| crystal | symmetry | system | theory | remark | result | measured |
|---|---|---|---|---|---|---|
| C26H8Cl2F14N2O4 | P-1 | - | rVV10 | - | bulk modulus B 14 GPa | - |
| carbon diselenide | P4$_2$/mnm, tetragonal | at 4 GPa, started as P41212 | PET-MAD-S 1.6 (machine-learned potential) | doubtful: it includes the strain energy of another functional's geometry | enthalpy difference with respect to the P42/mnm structure -19.14 meV/atom | - |
| NbS | I41md | - | PBEsol | - | average volume per atom 15.1 Å^3/atom | NbS (P-6m2): volume = 15.55 Å³/atom (diffraction) |
| Cs2AgSiBr5Cl | I4mm | - | PET-OMAD-S (machine-learned potential) | - | Hill shear modulus 12.10 GPa; VRH-averaged elastic modulus E 31.81 GPa; second-order elastic constant C$_{11}$ 45.36 GPa; second-order elastic constant C$_{12}$ 25.30 GPa; second-order elastic constant C$_{13}$ 19.57 GPa; second-order elastic constant C$_{33}$ 39.31 GPa | - |
| TiNbPd8 | P4/m | - | PBEsol | - | ΔE$_f$ -0.43 eV/atom | - |
| NbS$_7$SeW$_3$ | P3m1, trigonal | +1.5% biaxial strain in the (0001) plane, other dimensions held | GFN1-xTB (tight binding) | - | N(E) within ~0.4 eV of E$_F$ 0.308 states/eV per atom | - |
| Al$_4$As$_3$Ga$_2$N$_3$ | Cm, monoclinic | -2% uniaxial strain along [010] | r²SCAN | - | N(E) within ~0.4 eV of E$_F$ 0.079 states/eV per atom; E$_{strained}$ − E$_{unstrained}$ 2.948 meV/atom; σ (uniaxial, tension positive) -3.112 GPa | - |
| C4H12F4O2S2Sn2 | P-1 | - | HSE06+D3 | - | calculated band gap E$_g$ 5.15 eV | - |
| AuSnSb | P213 | - | PBEsol | - | ΔE$_f$ -0.16 eV/atom | - |
| AlBi2TiO6 | R3 | - | PBEsol | - | ΔE$_f$ -2.11 eV/atom | - |
| strontium zirconate | Pnma, orthorhombic | +2.4% uniaxial strain along [100] | PBEsol | - | calculated smallest direct gap 3.742 eV | - |
| CaGaIrO$_6$Sr | Cm, monoclinic | -1% uniaxial strain along [001] | r²SCAN | - | maximum local spin moment 1.102 μ_B; E$_{strained}$ − E$_{unstrained}$ 0.854 meV/atom; σ (uniaxial, tension positive) -2.143 GPa | - |
| Na2FeBr4 | Cmmm | spins up-up-down | HSEsol | - | maximum local spin moment 3.632 μ_B | - |
| NiAs-type palladium monotelluride | - | +1.12% shear strain between [1-100] and [0001] | HSE06 | - | N(E) within ~0.2 eV of E$_F$ 0.359 states/eV per atom; ⟨v$_F$⟩ 7.215 10⁵ m/s | - |
| Al$_4$Bi$_3$N | Amm2, orthorhombic | at 4 GPa | PBEsol | - | N(E) within ~0.2 eV of E$_F$ 0.405 states/eV per atom | - |
| Hf$_2$InV | P4/mmm, tetragonal | - | r²SCAN | doubtful: two programs disagree under PBEsol | extinction coefficient κ (λ = 589 nm) 2.401 | - |